Computed values

crystal, symmetry, case, method, remark, result, experiment
wurtzite magnesium telluride, -, "Ga(Mg) center, 5.56% Ga", PBE0, -, theoretical largest Eg near the Fermi energy 1.793 eV; theoretical E_gap (HOMO-LUMO) 1.114 eV; net spin magnetic moment per cell 1 μ_B; largest atomic spin magnetic moment 0.235 μ_B, "undoped MgTe (β, wurtzite, P63mc): band gap 3.49 eV (direct)"
24R-silicon carbide, "R3m, rhombohedral", -, PBE+D3(BJ), -, theoretical largest Eg near the Fermi energy 1.719 eV; theoretical E_gap (HOMO-LUMO) 1.719 eV, "band gap 2.73 eV (24-layer polytype, optical)"
wurtzite AlAs, P63mc, "neutral As interstitial, 36-atom cell", HSE03, -, theoretical largest Eg near the Fermi energy 0.716 eV; theoretical E_gap (HOMO-LUMO) 0.000 eV; net spin magnetic moment per cell 1 μ_B; largest atomic spin magnetic moment 0.133 μ_B, undoped AlAs (F-43m): band gap 2.16 eV
Al4P3As, Pm, -, DFT (r2SCAN), -, theoretical largest Eg near the Fermi energy 1.780 eV; theoretical E_gap (HOMO-LUMO) 1.780 eV, -
trigonal Al5 As6 Ga1, "P3m1, trigonal", "V(Ga)^0 center, 48-atom cell", HSE03, "doubtful: the moment doesn't fit the electron count, so bands are partly filled on this k-mesh", theoretical largest Eg near the Fermi energy 1.132 eV; theoretical E_gap (HOMO-LUMO) 0.000 eV; net spin magnetic moment per cell 1.5 μ_B; largest atomic spin magnetic moment 0.289 μ_B, -
monoclinic Mg1 O4 Zn3, "Pm, monoclinic", "Al(Zn) center (site 2 of 3), 1 in 12", DFT (PBEsol), -, theoretical largest Eg near the Fermi energy 1.242 eV; theoretical E_gap (HOMO-LUMO) 0.000 eV, "Mg0.25Zn0.75O (alloy, wurtzite, P63mc): band gap 3.8 eV (film, 300 K, optical absorption)"
anatase-type zirconium dioxide, -, "V(Zr)^0 center, 30-atom cell", DFT (r2SCAN), -, theoretical largest Eg near the Fermi energy 3.328 eV; theoretical E_gap (HOMO-LUMO) 0.970 eV, undoped ZrO2 (phase not stated): band gap 5.6 eV (nominal reported gap)
CaSrF4, R-3m, "neutral F vacancy (10-fold site), 24-atom cell", DFT (PBEsol), -, theoretical largest Eg near the Fermi energy 5.426 eV; theoretical E_gap (HOMO-LUMO) 0.452 eV, -
ScSbTe3, -, "Pb substituting for Sc in a sheet, 1 in 4", revTPSS, -, theoretical largest Eg near the Fermi energy 0.608 eV; theoretical E_gap (HOMO-LUMO) 0.000 eV, -
cubic Mg4 O8 Si1 Sn1, "F-43m, cubic", -, PBE0@PBE, -, theoretical largest Eg near the Fermi energy 5.794 eV; theoretical E_gap (HOMO-LUMO) 5.794 eV, -
monoclinic Mo4 S7 Se1, "Pm, monoclinic", -, HSE06@PBE, -, theoretical largest Eg near the Fermi energy 1.259 eV; theoretical E_gap (HOMO-LUMO) 1.259 eV, -
orthorhombic Ba2 Mo1 O8 Ru1 Sr2, "Amm2, orthorhombic", -, HSE03, -, theoretical largest Eg near the Fermi energy 0.589 eV; theoretical E_gap (HOMO-LUMO) 0.589 eV, -
HfGeO4, Cmmm, "neutral Ge-on-Hf antisite, under -0.8% of biaxial strain in the (010) plane (on the ordered crystal's own axes), 24-atom cell", HSEsol, -, theoretical largest Eg near the Fermi energy 3.448 eV; theoretical E_gap (HOMO-LUMO) 3.448 eV, -
monoclinic O5 Sb1 Ta1, "Pm, monoclinic", "N(O) center (next to 2 Sb), 1 in 20", DFT (PBEsol), -, theoretical largest Eg near the Fermi energy 1.086 eV; theoretical E_gap (HOMO-LUMO) 1.086 eV, -
tetragonal BN (boron nitride), "I-4m2, tetragonal", under -2% of biaxial strain in the (001) plane, DFT-LDA, -, theoretical largest Eg near the Fermi energy 4.111 eV; theoretical E_gap (HOMO-LUMO) 4.111 eV, unstrained BN (phase not stated): band gap 6.0 eV (indirect)
rhombohedral Ge3 N8 Si3, "R3, rhombohedral", -, PBE0, -, theoretical largest Eg near the Fermi energy 5.434 eV; theoretical E_gap (HOMO-LUMO) 5.434 eV, -